First-principles data

Calculations on Fe2PtPd [#65] (at 6 GPa) with PBEsol yield a magnetic moment of 1.59 μB per atom.
With PBE+U, we obtain for Li2Gd3Au7Sn2 [#58] a formation energy of -0.58 eV per atom.
With PBE, we obtain for SrTiO3 [#160] (remark: without LO-TO splitting) a highest zone-center phonon of 543 cm⁻¹. When SrTiO3 (cubic perovskite, Pm-3m) is measured, the highest zone-centre phonon is 546 cm⁻¹ (earlier experimental reports).
With PET-OMAD-S (machine-learned potential), we obtain for In2YAlN4 [#6] (remark: without LO-TO splitting) a highest zone-center phonon of 679 cm⁻¹.
Calculations on fluorite CdF2 (-1.5% [110] uniaxial strain) with r2SCAN (remark: doubtful) yield a hole mass (harmonic mean over directions) of 2.710 m_e.
With PBE, we obtain for CsAuSe [#63] (uniaxially strained by +3.6% along [100], zero transverse strain) a calculated band gap of 1.69 eV.
Calculations on Nb5VN3 [Cm] (+1.5% biaxial strain in the (001) plane, other dimensions held) with RPBE yield a calculated band gap of 0.00 eV.
Calculations on CuO [#136] with PET-OMAD-S (machine-learned potential) yield a lowest optical phonon at the zone centre (negative if imaginary) of 35.38 cm⁻¹.
With LDA, we obtain for NbP [#225] a density of states within about 0.2 eV of the Fermi level of 0.760 states/eV per atom and a mean Fermi velocity of 6.585 10⁵ m/s.
Calculations on a freestanding sheet of GeSe2 (biaxial in-plane strain ε = +0.8%) with r2SCAN yield an energy relative to the unstrained cell of 1.495 meV/atom and a mean in-plane stress, positive in tension of 0.835 N/m.
Calculations on rock-salt PbTe [Fm-3m] with SevenNet-l3i5 (machine-learned potential) (remark: without LO-TO splitting) yield a highest zone-center phonon of 44 cm⁻¹. When it is measured, the highest zone-centre phonon is 18 cm⁻¹ (rock salt, 5 K, optical spectroscopy).
Calculations on SrPbTi2O6 [#38] (biaxial ε∥ = -1%, (001) plane) with PBEsol yield a lattice constant a of 3.854 Å, a lattice constant b of 7.699 Å, a lattice constant c of 8.179 Å, a density of 6.658 g/cm³, a mean distance to the nearest neighbour of 2.011 Å and a shortest distance from Pb to its first shell of neighbours of 2.484 Å.